Computed values

cubic Cs1 Li1 O4 Se1 (space group No. 216), neutral Se-site vacancy, 56-atom cell / LDA (remark: doubtful: the cell's symmetry or starting geometry may have kept it from a lower structure) / theoretical largest gap near EF: 2.085 eV / theoretical energy gap between occupied and unoccupied states: 2.085 eV
hexagonal La1 Lu1 O3 (space group No. 194), neutral O-site vacancy (4-fold site), 30-atom cell / HSE06 / theoretical largest gap near EF: 3.608 eV / theoretical energy gap between occupied and unoccupied states: 0.873 eV [measured: La1 Lu1 O3 (Pnma): optical gap 5.6 eV (at an unstated temperature, on a single crystal)]
orthorhombic Al2 Ca2 O5 (space group No. 46), Nb dopant on an Al site (4-fold site), 1 in 8 / HSE06 / theoretical largest gap near EF: 2.667 eV / theoretical energy gap between occupied and unoccupied states: 2.438 eV
γ-InSe (space group No. 160), Li dopant on an In site (site 1 of 2), 25% Li / HSEsol / theoretical largest gap near EF: 1.004 eV / theoretical energy gap between occupied and unoccupied states: 1.004 eV [measured: undoped InSe (rhombohedral, R3m): band gap 1.32 eV (indirect)]
Ba2YInSe5 (space group P21), Te substituting for Se (next to 1 Y), 1 in 20 / HSE06 / theoretical largest gap near EF: 1.935 eV / theoretical energy gap between occupied and unoccupied states: 1.935 eV [measured: undoped Ba2YInSe5 (Cmc21): band gap 2.31 eV (powder, diffuse reflectance)]
rock-salt ZnO (space group Fm-3m), Nb substituting for Zn, 1 in 16 / M08-SO (remark: doubtful: the moment doesn't fit the electron count, so bands are partly filled on this k-mesh) / theoretical largest gap near EF: 3.917 eV / theoretical energy gap between occupied and unoccupied states: 0.000 eV / net spin magnetic moment per cell: 2.75 μB / max. atomic spin moment ms: 2.009 μB [measured: undoped ZnO (wurtzite, P63mc): band gap 3.2 eV]
CuAsO4 (space group C2/c), neutral O vacancy (site 1 of 2), 36-atom cell / HSE06 / theoretical largest gap near EF: 2.003 eV / theoretical energy gap between occupied and unoccupied states: 2.003 eV
monoclinic Cs2 P2 Pt1 (space group No. 15), As dopant on a P site, 1 in 12 / r2SCAN / theoretical largest gap near EF: 0.774 eV / theoretical energy gap between occupied and unoccupied states: 0.774 eV
SnGe3Si2N8 (space group C2/m), neutral Ge vacancy (6-fold site), 28-atom cell / BEEF-vdW (remark: doubtful: the moment doesn't fit the electron count, so bands are partly filled on this k-mesh) / theoretical largest gap near EF: 0.601 eV / theoretical energy gap between occupied and unoccupied states: 0.000 eV
BaMg2As2O8 (space group R-3), neutral Xe interstitial, 52-atom cell / MGGAC / theoretical largest gap near EF: 4.067 eV / theoretical energy gap between occupied and unoccupied states: 4.067 eV
monoclinic Ga4 Li20 S15 Se1 (space group No. 8) / OFR2 / theoretical largest gap near EF: 2.980 eV / theoretical energy gap between occupied and unoccupied states: 2.980 eV
beta-Co2P2O7 / HSE03 / theoretical largest gap near EF: 4.109 eV / theoretical energy gap between occupied and unoccupied states: 4.109 eV / max. atomic spin moment ms: 2.725 μB